DFT-PBEsol run on LiAuS₂ in #12 finished: volume per atom = 19.0 Å³ per atom
r²SCAN+SOC run on YPo in #225 finished: volume per atom = 31.8 Å³ per atom; vs experiment: volume 30.53 Å³/atom (diffraction)
MACE-MPA-0 (machine-learned potential) run on NiPd7Cu4Sn4 in P-43m finished: volume per atom = 15.5 Å³ per atom
DFT (LDA) run on Na₄Cd₄As₃P in #215 finished: volume per atom = 21.6 Å³ per atom
PET-MAD-S 1.6 (machine-learned potential) run on InGa₅Sb₃BiAs₂ in #6 finished: volume per atom = 28.2 Å³ per atom
rVV10 run on ZrSe₂Br₂ in #2 finished: volume per atom = 28.3 Å³ per atom
DFT-PBEsol run on YBi₃C₆N₁₂ in #146 finished: volume per atom = 17.3 Å³ per atom
MEAM (force field) run on PdNi₅ in #164 finished: volume per atom = 11.8 Å³ per atom
DFT (r2SCAN) run on Ta₂Nb₇ in #12 finished: volume per atom = 18.0 Å³ per atom
hybrid DFT (HSE06) run on MoO₂ (molybdenum(IV) oxide) in #225 finished: volume per atom = 9.8 Å³ per atom; vs experiment: MoO2 (P21/c): volume 10.96 Å³/atom (diffraction)
PET-OMat-S (machine-learned potential) run on Co₃Ru₃Ge₂Si in #189 finished: volume per atom = 13.0 Å³ per atom
BLYP run on Y₂C₃N₆ in #12 finished: volume per atom = 13.5 Å³ per atom